DFT results

* InSn2S6 in P-3m1: r2SCAN+rVV10 computed energy band gap 0.00 eV
* Ga2V4O9 in P-3c1: HSE06 computed energy band gap 2.35 eV
* Li4RuH4F in P-1: r2SCAN+rVV10 computed energy band gap 1.42 eV
* ordered AcAs0.5P0.5 in P63/mmc: G0W0 with spin-orbit coupling computed energy band gap 0.55 eV
* Sr3Al2Mo3O6N6 in Ia-3: r²SCAN computed energy band gap 2.44 eV
* WTe2SO12 in P-1: HSE06 computed energy band gap 1.78 eV
* ordered Cd0.25Zn0.75S in P-43m: HSE06 computed energy band gap 2.99 eV [experiment: Cd0.25Zn0.75S (alloy, P63mc): band gap 3.2 eV (film, optical absorption)]
* Mg11ZnSe12 in P3m1: r2SCAN+rVV10 computed energy band gap 2.30 eV